Calculated properties

cubic Ba4 Se3 Te1 (Pm-3m); DFT (PBEsol); Poisson's ratio (Hill average) 0.258; longitudinal speed of sound in a polycrystal 3.596 km/s; transverse speed of sound in a polycrystal 2.052 km/s; elastic Debye temperature 203.3 K
cubic Al4 P1 Sb3 (P-43m); DFT (PBEsol); Poisson's ratio (Hill average) 0.273; Vickers hardness (empirical estimate) 4.880 GPa; longitudinal speed of sound in a polycrystal 5.133 km/s; transverse speed of sound in a polycrystal 2.871 km/s; elastic Debye temperature 318.4 K
cubic Hf3 N4 Zr1 (Pm-3m); r2SCAN meta-GGA; Poisson's ratio (Hill average) 0.252; longitudinal speed of sound in a polycrystal 6.474 km/s; transverse speed of sound in a polycrystal 3.730 km/s; elastic Debye temperature 544.3 K
LiI (Fm-3m); DFT (PBEsol); Poisson's ratio (Hill average) 0.229; longitudinal speed of sound in a polycrystal 3.138 km/s; transverse speed of sound in a polycrystal 1.861 km/s; elastic Debye temperature 207.9 K; vs observed: Poisson's ratio = 0.264 (single crystal, 300 K), longitudinal speed of sound = 2.844 km/s (NaCl structure, polycrystal, derived from elastic constants and density, VRH average), transverse speed of sound = 1.609 km/s (NaCl structure, polycrystal, derived from elastic constants and density, VRH average), Debye temperature = 179.8 K (rock salt, single crystal, 295 K, from elastic constants, from Hill average velocities, ultrasonic pulse)
half-Heusler YPdSb; DFT (PBEsol); Poisson's ratio (Hill average) 0.289; longitudinal speed of sound in a polycrystal 4.643 km/s; transverse speed of sound in a polycrystal 2.530 km/s; elastic Debye temperature 295.5 K
willemite-II Si3N4 (I-43d); rev-vdW-DF2; Poisson's ratio (Hill average) 0.248; Vickers hardness (empirical estimate) 22.55 GPa; longitudinal speed of sound in a polycrystal 11.43 km/s; transverse speed of sound in a polycrystal 6.614 km/s; elastic Debye temperature 1023 K; vs observed: Si3N4 (P63/m): Poisson's ratio = 0.28 (ceramic, hot-pressed, average of commercial grades); Si3N4 (phase not stated): Knoop hardness = 1700 kgf/mm² (HK 50), longitudinal speed of sound = 11 km/s (ceramic, 298 K, hot-pressed), transverse speed of sound = 6.25 km/s (ceramic), Debye temperature = 1248 K
cubic As3 B4 Sb1 (P-43m); PBE+D3; Poisson's ratio (Hill average) 0.141; Vickers hardness (empirical estimate) 16.98 GPa; longitudinal speed of sound in a polycrystal 7.030 km/s; transverse speed of sound in a polycrystal 4.546 km/s; elastic Debye temperature 603.9 K
cubic barium titanate (BaTiO3) (Pm-3m), fixed BaSnO3 cell; DFT (PBE); Poisson's ratio (Hill average) 0.189; longitudinal speed of sound in a polycrystal 5.972 km/s; transverse speed of sound in a polycrystal 3.697 km/s; elastic Debye temperature 497.1 K; vs observed: unstrained BaTiO3 (P4mm): Poisson's ratio = 0.34 (296 K), longitudinal speed of sound = 5.5 km/s, transverse speed of sound = 3160 m/s (298 K, poled ceramic, constant D (piezoelectrically stiffened))